{"formula": "Ca2Ni4Ga3Sn", "sg": "P-4m2", "xc": "DFT (r2SCAN)", "Re ε_r at 633 nm wavelength": -10, "imaginary relative permittivity (2nk) at 633 nm": 13}
{"formula": "HfTaCAs", "sg": "P-6m2, #187", "xc": "DFT (r2SCAN)", "ε_2 at 3 eV excluding the intraband (Drude) term": 14, "ε_2 at 5 eV excluding the intraband (Drude) term": 9.8}
{"formula": "CH3KN2O", "sg": "Pbca, #61", "xc": "r2SCAN+rVV10 shifted to the HSE06 gap", "refractive index along the a axis at 589 nm": 1.65, "RI at 589 nm (along b)": 1.59, "refractive index at 589 nm for light polarized along c": 1.67}
{"formula": "Na4Ge2S5", "sg": "P-1, #2", "xc": "DFT (r2SCAN)", "electron band mass [m₀]": 0.83}
{"formula": "Ca2O(OH)2", "sg": "P-3m1, #164", "xc": "r2SCAN+rVV10", "in-plane (ab) electron effective mass [m₀]": 0.53, "effective electron mass in the c direction [m₀]": 0.59}
{"formula": "Ti4ZnC2Bi", "sg": "P-6m2, #187", "xc": "DFT (r2SCAN)", "volume per atom [Å3/atom]": 14.8}
{"formula": "C7H6ClNO4S", "sg": "P-1, #2", "experimental value": "volume 11.39 Å³/atom (298 K, diffraction)", "xc": "r2SCAN+rVV10", "volume per atom [Å3/atom]": 10.7}
{"formula": "ErCo4B4", "sg": "P4_2/nmc, #137", "xc": "DFT (r2SCAN)", "incompressibility [GPa]": 240}
{"formula": "Na2BaMg(PO4)2", "sg": "P-3, #147", "xc": "DFT (r2SCAN)", "energy offset between the first and second valence bands [eV]": 0.00}
{"formula": "BaBiRuO6", "sg": "P312, #149", "xc": "DFT (r2SCAN)", "bulk-to-shear modulus ratio": 2.55, "longitudinal wave velocity [km/s]": 4.62, "transverse speed of sound [km/s]": 2.35, "v_m [km/s]": 2.63, "Debye characteristic temperature [K]": 309, "minimum lattice thermal conductivity [W/m·K]": 0.81}
{"formula": "C8H6AgNO2", "sg": "P2_1/c, #14", "xc": "r2SCAN+rVV10", "Bader partial charge averaged over Ag sites [e]": 0.61, "Bader partial charge averaged over C sites [e]": 0.32, "Bader partial charge averaged over O sites [e]": -1.24, "Bader partial charge averaged over N sites [e]": -1.30, "Bader partial charge averaged over H sites [e]": 0.10}
{"formula": "Sc8AlC4", "sg": "I4/m", "xc": "DFT (r2SCAN)", "plasma energy [eV]": 1.96, "rms Fermi velocity ⟨v_F²⟩^(1/2) [×10⁵ m/s]": 2.11, "ρ_0 × λ [×10⁻¹⁶ Ω m²]": 31.0, "minimum plasma energy ħω_p [eV]": 1.28, "ħω_p (max) [eV]": 2.88, "best-axis ρλ [×10⁻¹⁶ Ω m²]": 16.5}
{"formula": "PdSnF6", "sg": "R-3, #148", "xc": "DFT (r2SCAN)", "electron band mass [m₀]": 9.80}
{"formula": "HfTaNi6", "sg": "P-6m2, #187", "xc": "DFT (r2SCAN)", "wavelength at the reflectance minimum [nm]": 600, "reflectance at the dip [%]": 56}
{"formula": "Pb4SnTeS4", "sg": "R3m, #160", "xc": "hybrid DFT (HSE06)", "computed minimum direct energy gap [eV]": 0.65, "computed fundamental gap including spin–orbit effects [eV]": 0.20, "computed spin-orbit-corrected direct band-gap energy [eV]": 0.22}
{"formula": "Nb4MoRh5", "sg": "Pmmm, #47", "xc": "DFT (r2SCAN)", "colour parameter L*": 84, "a*": -1, "CIELAB b*": 0.00, "C* value in CIELAB color space": 1}